Calculated properties

| Formula | Space group | System | Method | Result | experiment |
|---|---|---|---|---|---|
| monoclinic Ti8C2N3 | C2/m | (001) biaxial strain, ε = +1.5% | SCAN | N(E) within ~0.4 eV of E_F 0.521 states/eV per atom | - |
| GaAlPAs | P3m1 | +1.5% biaxial strain in the (0001) plane | PBEsol | lowest q = 0 optical phonon frequency ν_opt (minus sign if imaginary) 78.00 cm⁻¹ | - |
| orthorhombic tantalum(IV) selenide | Fmm2 | (010) biaxial strain, ε = -1% | HSE06+D3(BJ) | N(E) within ~0.2 eV of E_F 0.621 states/eV per atom; ⟨v_F⟩ 3.472 10⁵ m/s; energy relative to the unstrained structure 3.261 meV atom⁻¹; average of the two in-plane principal stresses (tension taken as positive) -2.497 GPa | - |
| trigonal AlSnSb | P-3m1 | same cell size and shape as AlGeSb | r2SCAN | average distance from each atom to its closest neighbor 2.578 angstrom; average distance from the Sn site to its 4 nearest neighbors 2.677 angstrom | - |
| cubic MgBe3Se4 | P-43m | (001) biaxial strain, ε = -3% | B1WC | calculated electronic band gap 3.30 eV | - |
| Ba5V5O14 | P-3m1 | +1.5% biaxial strain in the (0001) plane | r2SCAN | a 5.861 angstrom; length of lattice vector c 11.95 angstrom; density 5.444 g/cm³; average distance from each atom to its closest neighbor 2.041 angstrom; shortest O nearest-neighbour distance 1.698 angstrom; distance from O to its farthest first-shell neighbor 2.014 angstrom | unstrained Ba5V5O14 (P-3m1): a = 5.78, c = 11.897 Å (powder, Guinier XRD) |
| chalcopyrite copper aluminum telluride | - | +0.8% uniaxial deformation along [100] | PBEsol | V/N 27.0 Å³/atom | - |
| monoclinic Pt2Cu4Al | C2/m | - | r2SCAN | N(E) within ~0.2 eV of E_F 0.325 states/eV per atom | - |